Simulation summary

## Ti2GaC MAX phase (space group No. 194), neutral titanium antisite on the gallium site (Ti_Ga), 32-atom cell, from the pure elements
vdW-DF-cx results
remark: doubtful: it includes the strain energy of another functional's geometry
defect formation energy: 1.61 eV

## Sc5AlN6 (scandium aluminum nitride) (space group No. 12), carbon substituting for nitrogen (C_N) (next to 1 Al and 5 Sc), 8.33% C
PBE results
lattice constant a: 16.41 Å
lattice constant b: 3.158 Å
lattice constant c: 5.480 Å
mean distance from the doped site to its 6 nearest neighbours: 2.241 Å
change in volume per atom: 0.970 %

## beta-InSe, two-dimensional crystal, 2 layers
r2SCAN results
electron affinity: 4.42 eV
expt.: InSe (layered, R3m): electron affinity = 4.45 eV (few layers)

## Ge4STeSe2 (space group No. 6)
r²SCAN+rVV10 results
energy of formation: -0.17 eV per atom

## TiGe2 (space group Immm), (010) surface, 8.8 Å film
r2SCAN results
remark: doubtful: it includes the strain energy of another functional's geometry
surface energy: 1.38 J/m²

## In4GaP4As (space group Cm), (010) surface, 8.2 Å film
PBE+D3(BJ) results
electron affinity: 3.76 eV

## LuAl3O6 (lutetium aluminum oxide) (space group No. 8)
PBE results
calculated band gap: 4.01 eV

## intermetallic Mn3Ir (space group No. 194)
PBEsol results
density of states within about 0.2 eV of the Fermi level: 1.108 states/eV per atom

## Ce3ZrO8 (cerium zirconium oxide) (space group No. 221)
PBEsol results
remark: doubtful: the cell and its end members may not have kept one structure
energy of mixing from CeO2 and ZrO2 in the Fm-3m structure: 31.39 meV/atom

## CdI2-type SnSe2
optB88-vdW results
volume: 27.3 Å³ per atom
expt.: volume = 25.73 Å³/atom (diffraction)

## PbSi3Sn4 (space group No. 8)
PBEsol results
energy of mixing from SiSn and PbSn in the Cm structure: 60.52 meV/atom

## Cd2HgSSe2 (space group No. 44), (100) surface plane, 6.4 Å film
HSE06@PBE results
calculated band gap: 2.00 eV

## intermetallic AuInGa (space group No. 216)
PBEsol results
remark: doubtful
density of states within about 0.4 eV of the Fermi level: 0.301 states/eV per atom

## intermetallic Ti2W3 (space group No. 12), (100) surface plane, 6.4 Å film
PBE results
calculated band gap: 0.00 eV

## Na2O6IBr (space group No. 4)
MACE-MPA-0 (machine-learned potential) results
bulk modulus: 22 GPa

## ZrGeSi4N8 (space group No. 12)
PBEsol results
bulk modulus: 251 GPa